[the learned potential PET-OMATPES, at its own relaxed structure and not DFT's] sodium trioxovanadate(V) (#148): volume in a learned potential, at its own relaxed structure = 18.88 Å³ per atom, formation energy in a learned potential, at its own relaxed structures = -2.375 eV per atom, energy above rivals in a learned potential, at its own relaxed structures = 73 meV per atom [experimental value: NaVO3 (C2/c): formation enthalpy -1148 kJ/mol (298 K, Barin's thermochemical tables); NaVO3 (Cc): volume 13.74 Å³/atom (diffraction)]
[the learned potential PET-MAD, at its own relaxed structure and not DFT's] AsSSn₂ (#129): volume in a learned potential, at its own relaxed structure = 24.39 Å³ per atom, formation energy in a learned potential, at its own relaxed structures = -0.217 eV per atom, energy above rivals in a learned potential, at its own relaxed structures = 51 meV per atom
[the learned potential PET-OMATPES, at its own relaxed structure and not DFT's] B₆Ir₈Ni₁₂U₃ (#225): volume in a learned potential, at its own relaxed structure = 12.04 Å³ per atom, formation energy in a learned potential, at its own relaxed structures = -0.344 eV per atom, energy above rivals in a learned potential, at its own relaxed structures = 108 meV per atom
[the learned potential PET-OMATPES, at its own relaxed structure and not DFT's] C₂MnN₂Ni (#156): volume in a learned potential, at its own relaxed structure = 10.58 Å³ per atom, formation energy in a learned potential, at its own relaxed structures = 0.121 eV per atom, energy above rivals in a learned potential, at its own relaxed structures = 336 meV per atom
[the learned potential PET-OMATPES, at its own relaxed structure and not DFT's] Ca₇Ni₈Zn₁₄ (#225): volume in a learned potential, at its own relaxed structure = 17.34 Å³ per atom, formation energy in a learned potential, at its own relaxed structures = -0.236 eV per atom, energy above rivals in a learned potential, at its own relaxed structures = 61 meV per atom
[the learned potential PET-OMATPES, at its own relaxed structure and not DFT's] FeP₄V₄ (#87): volume in a learned potential, at its own relaxed structure = 14.00 Å³ per atom, formation energy in a learned potential, at its own relaxed structures = -0.730 eV per atom, energy above rivals in a learned potential, at its own relaxed structures = 95 meV per atom
[the learned potential PET-OMATPES, at its own relaxed structure and not DFT's] Ni₈Pt₈Sc₆Si₇ (#225): volume in a learned potential, at its own relaxed structure = 14.40 Å³ per atom, formation energy in a learned potential, at its own relaxed structures = -0.913 eV per atom, energy above rivals in a learned potential, at its own relaxed structures = 66 meV per atom
[the learned potential PET-OMATPES, at its own relaxed structure and not DFT's] FeK₂Lu₃Na₂O₈ (#12): volume in a learned potential, at its own relaxed structure = 13.37 Å³ per atom, formation energy in a learned potential, at its own relaxed structures = -2.751 eV per atom, energy above rivals in a learned potential, at its own relaxed structures = 51 meV per atom
[the learned potential PET-MAD, at its own relaxed structure and not DFT's] Li₂PRu (#129): volume in a learned potential, at its own relaxed structure = 11.97 Å³ per atom, formation energy in a learned potential, at its own relaxed structures = -0.593 eV per atom, energy above rivals in a learned potential, at its own relaxed structures = 93 meV per atom
[the learned potential PET-OMat, at its own relaxed structure and not DFT's] DyRhPb2 (Fm-3m): volume in a learned potential, at its own relaxed structure = 23.03 Å³ per atom, formation energy in a learned potential, at its own relaxed structures = -0.183 eV per atom, energy above rivals in a learned potential, at its own relaxed structures = 303 meV per atom
[the learned potential PET-MAD, at its own relaxed structure and not DFT's] AlBMgO₄ (#82): volume in a learned potential, at its own relaxed structure = 10.16 Å³ per atom, formation energy in a learned potential, at its own relaxed structures = -2.965 eV per atom, energy above rivals in a learned potential, at its own relaxed structures = 72 meV per atom [experimental value: AlBMgO4 (Pnma): volume 8.66 Å³/atom (diffraction)]
[the learned potential PET-MAD, at its own relaxed structure and not DFT's] GeMgRh (#129): volume in a learned potential, at its own relaxed structure = 16.92 Å³ per atom, formation energy in a learned potential, at its own relaxed structures = -0.600 eV per atom, energy above rivals in a learned potential, at its own relaxed structures = 9 meV per atom
[the learned potential PET-OMATPES, at its own relaxed structure and not DFT's] As₂K₂Ni (#63): volume in a learned potential, at its own relaxed structure = 26.44 Å³ per atom, formation energy in a learned potential, at its own relaxed structures = -0.570 eV per atom, energy above rivals in a learned potential, at its own relaxed structures = -30 meV per atom [experimental value: volume 26.32 Å³/atom (diffraction)]
[the learned potential PET-MAD, at its own relaxed structure and not DFT's] B₂Ca₅Ir₉Pb₂ (#187): volume in a learned potential, at its own relaxed structure = 17.54 Å³ per atom, formation energy in a learned potential, at its own relaxed structures = -0.498 eV per atom, energy above rivals in a learned potential, at its own relaxed structures = 76 meV per atom
[the learned potential PET-MAD, at its own relaxed structure and not DFT's] IO₄PTh (#14): volume in a learned potential, at its own relaxed structure = 20.70 Å³ per atom, formation energy in a learned potential, at its own relaxed structures = -2.903 eV per atom, energy above rivals in a learned potential, at its own relaxed structures = -22 meV per atom
[the learned potential PET-MAD, at its own relaxed structure and not DFT's] HfPtAu (Pnma): volume in a learned potential, at its own relaxed structure = 17.78 Å³ per atom, formation energy in a learned potential, at its own relaxed structures = -0.921 eV per atom, energy above rivals in a learned potential, at its own relaxed structures = 15 meV per atom